{"formula": "Ga5TlCu2", "sg": "P4/nmm", "xc": "anisotropic Eliashberg theory in r2SCAN", "Tc within anisotropic Migdal-Eliashberg theory at the r2SCAN level [K]": 2.6}
{"formula": "Nb4ErC5", "sg": "C2/m", "xc": "anisotropic Eliashberg theory in r2SCAN", "Tc within anisotropic Migdal-Eliashberg theory at the r2SCAN level [K]": 15.3}
{"formula": "Al3AgCa2", "sg": "R-3m", "xc": "anisotropic Eliashberg theory in r2SCAN", "Tc within anisotropic Migdal-Eliashberg theory at the r2SCAN level [K]": 0.3}
{"formula": "potarite (HgPd)", "sg": "P4/mmm", "xc": "anisotropic Eliashberg theory in r2SCAN", "Tc within anisotropic Migdal-Eliashberg theory at the r2SCAN level [K]": 0.0}
{"formula": "BeIr2B2", "sg": "I4/mmm", "xc": "anisotropic Eliashberg theory in r2SCAN", "Tc within anisotropic Migdal-Eliashberg theory at the r2SCAN level [K]": 0.0}
{"formula": "BiTl2", "sg": "P-62m", "xc": "anisotropic Eliashberg theory in r2SCAN", "Tc within anisotropic Migdal-Eliashberg theory at the r2SCAN level [K]": 2.9}
{"formula": "Th4C3N", "sg": "Pm-3m", "xc": "anisotropic Eliashberg theory in r2SCAN", "Tc within anisotropic Migdal-Eliashberg theory at the r2SCAN level [K]": 7.9}
{"formula": "Os3TcZr4", "sg": "Im-3m", "xc": "anisotropic Eliashberg theory in r2SCAN", "Tc within anisotropic Migdal-Eliashberg theory at the r2SCAN level [K]": 0.0}
{"formula": "NaCaCu2P2", "sg": "P-3m1", "xc": "anisotropic Eliashberg theory in r2SCAN", "Tc within anisotropic Migdal-Eliashberg theory at the r2SCAN level [K]": 0.0}
{"formula": "Mg2PdB2", "sg": "P-6m2", "xc": "anisotropic Eliashberg theory in r2SCAN", "Tc within anisotropic Migdal-Eliashberg theory at the r2SCAN level [K]": 42.0}
{"formula": "Tc2ThSi2", "sg": "I4/mmm", "xc": "anisotropic Eliashberg theory in r2SCAN", "Tc within anisotropic Migdal-Eliashberg theory at the r2SCAN level [K]": 5.0}
{"formula": "FeTi", "sg": "Pm-3m", "xc": "anisotropic Eliashberg theory in r2SCAN", "Tc within anisotropic Migdal-Eliashberg theory at the r2SCAN level [K]": 0.0}
{"formula": "Th2Ge", "sg": "I4/mcm", "xc": "anisotropic Eliashberg theory in r2SCAN", "Tc within anisotropic Migdal-Eliashberg theory at the r2SCAN level [K]": 0.0}
{"formula": "Cd2BaLi2Ge2", "sg": "R-3m", "xc": "anisotropic Eliashberg theory in r2SCAN", "Tc within anisotropic Migdal-Eliashberg theory at the r2SCAN level [K]": 0.0}
{"formula": "SnSrP", "sg": "P4/nmm", "xc": "anisotropic Eliashberg theory in r2SCAN", "Tc within anisotropic Migdal-Eliashberg theory at the r2SCAN level [K]": 1.7, "measured": "superconducting temperature 2.3 K (by heat capacity, on a single crystal)"}
{"formula": "Au2PtNiBa4", "sg": "Pmm2", "xc": "anisotropic Eliashberg theory in r2SCAN", "Tc within anisotropic Migdal-Eliashberg theory at the r2SCAN level [K]": 0.0}
{"formula": "L12 Al3Ti", "sg": "Pm-3m", "xc": "anisotropic Eliashberg theory in r2SCAN", "Tc within anisotropic Migdal-Eliashberg theory at the r2SCAN level [K]": 0.2}
{"formula": "PdMgH", "sg": "P4/mmm", "xc": "anisotropic Eliashberg theory in r2SCAN", "Tc within anisotropic Migdal-Eliashberg theory at the r2SCAN level [K]": 2.1}
{"formula": "AgRaO2", "sg": "P4/mmm", "xc": "anisotropic Eliashberg theory in r2SCAN", "Tc within anisotropic Migdal-Eliashberg theory at the r2SCAN level [K]": 0.3}
{"formula": "Sr2Cu2Ga", "sg": "P-3m1", "xc": "anisotropic Eliashberg theory in r2SCAN", "Tc within anisotropic Migdal-Eliashberg theory at the r2SCAN level [K]": 0.0}
{"formula": "A15 SnNb3", "xc": "anisotropic Eliashberg theory in r2SCAN", "Tc within anisotropic Migdal-Eliashberg theory at the r2SCAN level [K]": 33.3, "measured": "superconducting temperature 18 K (A-15, resistance)"}
{"formula": "RhRuAs2", "sg": "Pmn21", "xc": "anisotropic Eliashberg theory in r2SCAN", "Tc within anisotropic Migdal-Eliashberg theory at the r2SCAN level [K]": 1.2}